How well do first-principles methods describe NaNiAsO4 (R-3)?

### Lattice constant c
| source | value | notes |
|---|---|---|
| r2SCAN | 26.4 Å | calculated |
| HSE06 | 26.45 Å | calculated |
| PBE+U | 26.67 Å | calculated |
| lab | 26.47 Å | - |

### Lattice constant a
| source | value | notes |
|---|---|---|
| PBE+U | 5.028 Å | calculated |
| HSE06 | 4.961 Å | calculated |
| r2SCAN | 4.942 Å | calculated |
| lab | 4.955 Å | - |